According to GAM, HfIr (space group P4/mmm) has an elastic Debye temperature of 265.0 K. At the AM05 level, TiNb2Pb (space group P42/mmc) shows a magnetic moment of 0.00 μB per atom. According to PET-OMat-S (machine-learned potential), TaPd6Al (space group P4/mmm) (+2% uniaxial deformation along [001]) has a volume of 15.3 Å³ per atom. According to PET-OMat-S+D3(BJ) (machine-learned potential), NaBaHgSb (space group F-43m) has a bulk modulus of 29 GPa. At the HSE06 level, PbSiCl6 (space group Fm-3m) shows an electron effective mass of 0.34 electron masses. At the HISS+SOC level, Ni3CuInBi (space group P-6m2) shows a density of states within about 0.2 eV of the Fermi level of 0.293 states/eV per atom. According to r²SCAN, BaTa2S6 (space group C2/m) ((100) in-plane biaxial strain of +1%) has a hole mass (harmonic mean over directions) of 0.610 m_e, an energy relative to the unstrained cell of 1.250 meV/atom and a mean in-plane stress, positive in tension of 0.789 GPa. According to TM, Lu3Sb2Te (space group P6_3/mmc) has a density of states within about 0.4 eV of the Fermi level of 0.316 states/eV per atom. At the r²SCAN level, AgGaSe2O8 (space group C2/m) (+2.4% uniaxial deformation along [001]) shows an electron effective mass of 0.42 electron masses. At the LAK level, La2CrRu3P4 (space group P-4m2) (remark: doubtful) shows a magnetic moment of 0.32 μB per atom. At the r²SCAN level, AgCuSeO4 (space group I-4) shows a reflectance at 589 nm of 14.96 %, a refractive index at 589 nm of 2.015, an extinction coefficient at 589 nm of 0.622, a refractive index at 193 nm of 1.741 and an extinction coefficient at 193 nm of 0.871. According to PBEsol, MnOs6Al5 (space group Cmmm) (remark: doubtful) has a magnetic moment of 0.18 μB per atom. According to PBEsol+SOC, TaHf2P3 (space group Immm) (at 3 GPa) has a density of states within about 0.2 eV of the Fermi level of 0.508 states/eV per atom. At the LDA level, ordered AlP0.625As0.375 (space group Amm2) (cell parameters taken from Al8P5Sb3) (remark: doubtful) shows an electron effective mass of 0.33 electron masses. At the vdW-DF2 level, Fe3Co4Ni5 (space group P4/mmm) (remark: doubtful: it includes the strain energy of another functional's geometry) shows a formation energy of 0.03 eV per atom. According to MGGAC, FeCo3Al2 (space group P4/mmm) (-0.5% uniaxial deformation along [001]) has a magnetic moment of 0.88 μB per atom. At the r²SCAN level, hexaindium heptasulfide (In6S7) (space group P2_1/m) shows a calculated smallest direct gap of 0.465 eV. Measurements on it find a band gap of 0.64 eV (single crystal, electrical conductivity and Hall coefficient against temperature). According to WC, AgAu2InSn2 (space group P-4m2) has a density of states within about 0.2 eV of the Fermi level of 0.336 states/eV per atom. At the PBEsol level, Fe4PtPd (space group F-43m) (spins tetrahedral) shows a magnetic moment of 0.00 μB per atom. According to PBEsol, Nb2Fe3Ni (space group R-3m) (parallel spin alignment) has a volume of 12.5 Å³ per atom. At the PBEsol level, Ti2CoPt2CuAl2 (space group P-4m2) (remark: not the ground state) shows a volume of 13.9 Å³ per atom. At the r²SCAN level, V4Co5Sb5 (space group I-4) shows a calculated smallest direct gap of 1.123 eV. At the B1WC level, GeCl2F (space group I4/mmm) shows a calculated smallest direct gap of 2.678 eV. According to MACE-MPA-0 (machine-learned potential), CrRhGa (space group P3m1) has a bulk modulus of 155 GPa. According to PET-MAD-S 1.6+D3(BJ) (machine-learned potential), MgBe3SeTe3 (space group R3m) has a bulk modulus of 54 GPa. At the PBEsol level, BaGa2In2O7 (space group R32) (remark: doubtful) shows a hole mass (harmonic mean over directions) of 6.261 m_e. According to r²SCAN, MnFe2Cd (space group P4/mmm) has a density of states within about 0.2 eV of the Fermi level of 0.743 states/eV per atom, a mean Fermi velocity of 3.243 10⁵ m/s, a spin polarisation near the Fermi level of -54.85 %, a shear modulus (Hill average) of 47.68 GPa, a Young's modulus (Hill average) of 123.0 GPa and an elastic constant C11 of 128.8 GPa. According to r²SCAN, TaNi7 (space group Fm-3m) (+1.5% uniaxial deformation along [110]) (remark: doubtful) has a spin polarisation near the Fermi level of -77.39 %, a largest spin moment on one atom of 0.990 μB, an energy relative to the unstrained cell of 1.732 meV/atom and a uniaxial stress, positive in tension of 3.409 GPa. According to TASK, ordered YGa2Sc0.5Al0.5N4 (space group Amm2) has an onset of strong absorption (10 per μm) of 4.170 eV, a reflectance at 589 nm of 16.42 %, a refractive index at 589 nm of 2.363, an extinction coefficient at 589 nm of 0.000, a refractive index at 193 nm of 2.622 and an extinction coefficient at 193 nm of 1.504. At the TASK level, Cu2Sb-type manganese aluminum germanide (space group P4/nmm) (+1% strain along the [100] axis, no transverse cell relaxation) shows a magnetic moment of 1.00 μB per atom. Experimentally, MnAlGe (P4/nmm) has a net moment of 0.567 μB/atom (extrapolated to 0 K, by magnetisation measurements, on a single crystal). According to HSE06, CsLiZnF6 (space group P-31c) has a calculated band gap of 0.00 eV. According to PBEsol, MnCu14Ge (space group P4/mmm) has an elastic constant C13 of 142.5 GPa, an elastic constant C33 of 191.5 GPa, an elastic constant C44 of 82.53 GPa, a largest spin moment on one atom of 3.630 μB, a Poisson's ratio (Hill average) of 0.357 and a longitudinal speed of sound in a polycrystal of 4.996 km/s.